Calculated properties

With PET-OMAD-S (machine-learned potential), we obtain for Sn₂Pb₃CGe₄ in Imm2 a volume of 27.4 Å³/atom.
Calculations on In₃As₂Sb in Pm with MACE-MPA-0+D3(BJ) (machine-learned potential) yield a volume of 30.6 Å³/atom.
Calculations on ordered CdS₀.₇₅Se₀.₂₅ in P3m1 with DFT (PBEsol) yield a volume of 25.5 Å³/atom.
With PET-OMat-S (machine-learned potential), we obtain for Au₃In₂Ag in C2/m a volume of 20.1 Å³/atom.
With PET-OMAD-S (machine-learned potential), we obtain for NbAl₂ in I4/mmm (9 GPa) a volume of 15.2 Å³/atom.
With DFT (PBEsol), we obtain for AgBPb in P6₃/mmc a volume of 18.7 Å³/atom.
Calculations on cubic SrHfO₃ with SevenNet-l3i5 (machine-learned potential) yield a volume of 14.2 Å³/atom.
Calculations on double perovskite Cs₂AgInBr₆ in Fm-3m with DFT-LDA yield a volume of 30.9 Å³/atom.
Experimentally, MgCd3 (P63/mmc) has a volume of 21.22 Å³/atom (diffraction). With DFT (PBEsol), we obtain for D019 Mg₀.₂₅Cd₀.₇₅ a volume of 19.9 Å³/atom.
Experiment gives unstrained RbAlO2 (Fd-3m) a volume of 15.47 Å³/atom (diffraction). Calculations on RbAlO₂ in Fd-3m ((110) biaxial strain, ε = +1.5%) with DFT (PBE) yield a volume of 17.1 Å³/atom.
With PET-MAD-S 1.6+D3(BJ) (machine-learned potential), we obtain for W₂MoS₆ in P3m1 ((0001) biaxial strain, ε = +1.5%) a volume of 18.3 Å³/atom.
Calculations on Li₄AgF₅ in R-3m ((0001) biaxial strain, ε = +1%) with PET-MAD-S 1.6 (machine-learned potential) yield a volume of 9.3 Å³/atom.
In the lab, unstrained ZrN (Fm-3m) shows a volume of 11.99 Å³/atom (diffraction). With DFT-LDA, we obtain for ZrN in P63/mmc (-3% biaxial strain in the (0001) plane) a volume of 11.1 Å³/atom.
With PET-OMat-S (machine-learned potential), we obtain for Co7NiSi8 in R3 (+0.75% biaxial strain in the (0001) plane) a volume of 11.0 Å³/atom.
With DFT (PBEsol), we obtain for Na2SnWO6 in R-3 (-1.5% biaxial strain in the (0001) plane) a volume of 11.6 Å³/atom.
With DFT (PBEsol), we obtain for WTiO₄ in Cmmm a volume of 10.7 Å³/atom.